Simulation summary

[DFT-HSE06] BrLaO, (101)-oriented slab, thickness ≈ 14 Å, Sb substituted for the outermost La: calculated smallest direct gap = 3.905 eV
[DFT-HSE06] Bi₂Br₇Rb (No. 2): calculated smallest direct gap = 3.780 eV
[DFT-HSE06] (101) BiNbO₄ surface (No. 88), d_slab = 9.6 Å: calculated smallest direct gap = 4.429 eV [expt.: bulk BiNbO4 (P-1): band gap = 3.36 eV (powder, diffuse reflectance)]
[DFT-PBEsol] Ga2Al2AsSb3 (Cm): calculated smallest direct gap = 0.324 eV
[HISS+SOC] MgZn3Se3Te (R3m), (11-20) surface, 10.3 Å film: calculated smallest direct gap = 2.811 eV
[HISS+SOC] (010) ordered Mg₀.₅Cd₀.₂₅Hg₀.₂₅Se surface (No. 8), d_slab = 4.3 Å: calculated smallest direct gap = 3.361 eV
[mBEEF] AlGeMn (No. 62): calculated smallest direct gap = 1.047 eV
[DFT-HSE06] In4P3As, (11-20) film, about 10 Å thick ({110} on the underlying cubic axes), with N for the outermost As: calculated smallest direct gap = 1.474 eV
[sX-LDA] (110) Cl₃IPdRb₂ surface (No. 38), d_slab = 8.2 Å: calculated smallest direct gap = 2.302 eV
[DFT-HSE06] (010) CdHg₄S₆Zn surface (No. 8), d_slab = 18.4 Å: calculated smallest direct gap = 1.427 eV
[sX-LDA] (101) AgI₂Tl surface (No. 140), d_slab = 11.1 Å: calculated smallest direct gap = 2.612 eV
[TASK] (001) black orthorhombic CsI₃Pb surface, d_slab = 8.8 Å: calculated smallest direct gap = 4.071 eV